CePdIn4 (Cmcm) by GGA-PBEsol → a 4.512 Å, unit-cell edge length b 16.80 Å, unit cell dimension c 7.180 Å, density 8.613 g/cm³, average nearest-neighbor distance 2.795 Å, smallest interatomic separation 2.626 Å [observed: a = 4.535, b = 16.856, c = 7.308 Å (single crystal, single-crystal X-ray diffraction, on the paper's own axes)]
Sc₃TaNb₂C₆ (C2/m) by r²SCAN → a 5.541 Å, unit-cell edge length b 9.597 Å, unit cell dimension c 5.615 Å, density 6.759 g/cm³, average nearest-neighbor distance 2.247 Å, cell angle beta (conventional cell) 109.2 deg